Simulation summary

mBEEF gives Lu2SbTe (#160) (remark: doubtful: the cell isn't fully relaxed) a volume of 27.2 Å3/atom.
HSE06 predicts that C40 NbSi2 has a theoretical energy gap of 0.00 eV. When it is measured, the band gap is 0 eV (a metal, no gap).
r2SCAN gives the Sr-Cu-Pd-Al compound Sr2CuPdAl6 (#38) a ΔH_f of -0.44 eV atom⁻¹.
PBEsol on HSE06 bands + SOC predicts that the tin silicide SnSi2 (#119) ((001) in-plane biaxial strain of -2%) has a Tr(μ_h)/3 at room temperature of 5712 cm2/V·s and an in-plane averaged hole mobility μ_h (strained plane, T = 300 K) of 5713 cm2/V·s.
r2SCAN predicts that ZnSiPBi (I212121) has a volume of 24.1 Å3/atom.
M11-L predicts that Mg2Cd2SSe3 (#156) (+2% equibiaxial strain in (11-20), other strain components zero) has a theoretical minimum direct energy gap of 1.823 eV.
r2SCAN+D3(BJ)-ATM predicts that the magnesium indium tin nitride MgIn2SnN4 (#121) has an effective mass of electrons of 0.09 m_e.
r2SCAN gives the zirconium vanadium boride ZrV2B6 (#191) (constrained to the NbV2B6 lattice) a basal-plane ρ_e-ph at room temperature of 9.314 μΩ-cm, a phonon-limited resistivity along the c axis at room temperature of 7.573 μΩ-cm, an electron-phonon coupling parameter of 0.272 and an electron mean free path λ (300 K) of 11.98 nm.
HSE06+BSE gives B5N4P (#82) (uniaxial strain ∥ [001]: +2.4%, transverse dimensions constant) a n_BSE(589 nm) of 2.408.
rMS-RPBEl gives rhombohedral BN ((0001) in-plane biaxial strain of +0.75%) a theoretical minimum direct energy gap of 5.071 eV. Experiment gives BN (hexagonal (layered), P63/mmc) a smallest direct gap of 6.42 eV (film, 300 K, photocurrent excitation spectroscopy).
r2SCAN gives ScSbO4 (Cmmm) (-0.8% uniaxial strain along [010]) a maximum distance from Sb to its first-shell neighbors of 2.027 Å and an average lateral strain of 0.089 %.
r2SCAN predicts that Cr3Al (Pm-3n) has a calculated density of 6.399 g/cm3, a mean nearest-neighbour distance of 2.348 Å, a cell length a of 4.562 Å and an average distance from the Al site to its 12 nearest neighbors of 2.550 Å.
r2SCAN+rVV10 gives Mg3Hf3Ir3In2Ga (#44) a ΔH_f of -0.55 eV atom⁻¹.
r2SCAN predicts that Sn3SiGe4 (Cm) (at 0.5 GPa) (remark: without LO-TO splitting) has a highest Γ-point phonon frequency of 347 cm⁻¹.
r2SCAN gives ordered PbS0.8Te0.2 (#166) (remark: doubtful) a direction-averaged hole mass m_h (harmonic mean) of 0.151 m_e.
vdW-DF3-opt2 gives CsRbNaIrCl6 (F-43m) a volume of 26.1 Å3/atom.